When the (101) Te<sub>4</sub>Ti<sub>5</sub> surface (space group I4/m, No. 87) (film 10.3 angstroms in thickness) is calculated with hybrid DFT (HSE06) (remark: doubtful: it includes the strain energy of another functional's geometry), the surface energy γ is 1.14 J/m².

We ran hybrid DFT (HSE06) on the (001) MoO<sub>6</sub>Sn<sub>2</sub> surface (space group P4<sub>2</sub>/mnm, No. 136) (film 9.7 angstroms in thickness) and found that its computed energy band gap is 2.55 eV.

When cobalt substituting for rhodium in Ir<sub>6</sub>RhTi (space group Fm-3m, No. 225) (substitution level 1/4) is calculated with DFT (r2SCAN) (remark: doubtful), the total spin magnetic moment of the cell is 1.848 μ_B.

When ε-Fe<sub>3</sub>Ge is calculated with DFT (r2SCAN), the density of states within about 0.4 eV of the Fermi energy is 0.534 states/eV per atom, the degree of spin polarisation around E<sub>F</sub> is -19.97 % and the maximum local spin moment is 2.477 μ_B. Measurements on it find an ordered moment of 2 μB (hexagonal kagome, Mn3Sn type, for Fe).

When AgBa<sub>2</sub>LiP<sub>2</sub> (space group P-6m2, No. 187) is calculated with hybrid DFT (HSE06), the computed minimum vertical band gap is 1.362 eV and the hole effective mass m<sub>h</sub>* harmonically averaged over directions is 0.203 mₑ.

When Ga<sub>2</sub>MnPd (space group P4/mmm, No. 123) is calculated with PET-OMat-S (machine-learned potential), the isotropic shear modulus μ (Hill approximation) is 41.90 GPa, the VRH-averaged elastic modulus E is 113.2 GPa, the second-order elastic constant C<sub>11</sub> is 191.6 GPa, the second-order elastic constant C<sub>12</sub> is 62.81 GPa, the second-order elastic constant C<sub>13</sub> is 119.2 GPa and the second-order elastic constant C<sub>33</sub> is 159.3 GPa.

We ran DFT (r2SCAN) on a neutral zinc-site vacancy in PdSi<sub>2</sub>Y<sub>3</sub>Zn<sub>3</sub> (space group P31m, No. 157) (27-atom simulation cell) and found that its average outward displacement of the defect's nearest neighbors is 0.005 Å and its greatest distance moved by any host atom is 0.113 Å.

When AsBi<sub>2</sub>Te (space group R-3m, No. 166) is calculated with DFT-PBEsol, the bulk elastic modulus is 61 GPa.

When BiSbSc<sub>2</sub>Se<sub>6</sub> (space group Cm, No. 8) is calculated with rev-vdW-DF2 (remark: doubtful: it includes the strain energy of another functional's geometry), the ΔH<sub>f</sub> is -1.00 eV per atom.

When Co<sub>3</sub>Ru<sub>3</sub>W<sub>2</sub> (space group P-6m2, No. 187) is calculated with HISS, the density of states within about 0.4 eV of the Fermi energy is 0.394 states/eV per atom.

When Sc<sub>7</sub>SiZr (space group Fmm2, No. 42) is calculated with DFT-PBEsol, the average volume per atom is 21.6 A^3/atom.

We ran DFT-PBEsol on the (10-10) ClFr<sub>2</sub>H surface (space group R-3m, No. 166) (film 8.2 angstroms in thickness) and found that its surface energy γ is 0.20 J/m².

We ran DFT (r2SCAN) on chromium substituting for vanadium (15-fold site) in CV<sub>3</sub> (space group Cmcm, No. 63) (substitution level 1/18) and found that its density of states within about 0.4 eV of the Fermi energy is 0.514 states/eV per atom.

We ran GW (G0W0@r²SCAN) on a neutral F interstitial in elpasolite-type K2LiFeF6 (space group Fm-3m) (30-atom cell) and found that its computed ε(lowest unoccupied) − ε(highest occupied) is 2.259 eV.

When NiRu<sub>2</sub>Sc<sub>3</sub>Sn<sub>3</sub> (space group P-62m, No. 189) is calculated with DFT-PBEsol, the bulk elastic modulus is 131 GPa.

When a neutral fluorine-site vacancy (site 3 of 4) in F<sub>4</sub>HKOTe (space group P2<sub>1</sub>, No. 4) (32-atom simulation cell) is calculated with hybrid DFT (HSE06) (remark: doubtful: two programs disagree under PBEsol), the maximum local spin moment is 0.164 μ_B.

When iridium substituting for germanium in wurtzstannite CZGeS (substitution level 1/4) is calculated with DFT-PBEsol (remark: doubtful: the moment doesn't fit the electron count, so bands are partly filled on this k-mesh), the total spin magnetic moment of the cell is 0.628 μ_B and the maximum local spin moment is 0.206 μ_B.

When Ca3Au4Zn2In2 (space group P-3m1) is calculated with N12, the density of states within about 0.4 eV of the Fermi energy is 0.474 states/eV per atom.

When a neutral gallium-site vacancy (site 3 of 4) in As<sub>5</sub>Ga<sub>4</sub>In<sub>4</sub>P<sub>3</sub> (space group Pm, No. 6) (supercell size: 32 atoms, reference: pure elements) is calculated with DFT-PBEsol, the ΔE<sub>f</sub> is 3.44 eV.

We ran PET-MAD-S 1.6 (machine-learned potential) on C<sub>2</sub>SiW (space group R3m, No. 160) and found that its second-order elastic constant C<sub>44</sub> is 7.98 GPa and its ν<sub>VRH</sub> is 0.408.

We ran DFT-PBEsol on Bi<sub>3</sub>PdZr<sub>2</sub> (space group P-4m2, No. 115) and found that its density of states within about 0.4 eV of the Fermi energy is 0.601 states/eV per atom.

When the (11-20) MoP<sub>4</sub>TaW<sub>2</sub> surface (space group P-6m2, No. 187) (film 6.5 angstroms in thickness) is calculated with HISS, the E<sub>vac</sub> − E<sub>F</sub> is 4.59 eV.

We ran DFT (LDA) on a (110) film of ordered Sr<sub>0.5</sub>Ca<sub>0.5</sub>Ag (thickness: approx. 11 Å) and found that its E<sub>vac</sub> − E<sub>F</sub> is 2.00 eV.

When the (10-10) AgLuTe<sub>2</sub> surface (space group P-3m1, No. 164) (film 11.1 angstroms in thickness) is calculated with HSE12s, the electron affinity χ is 4.10 eV.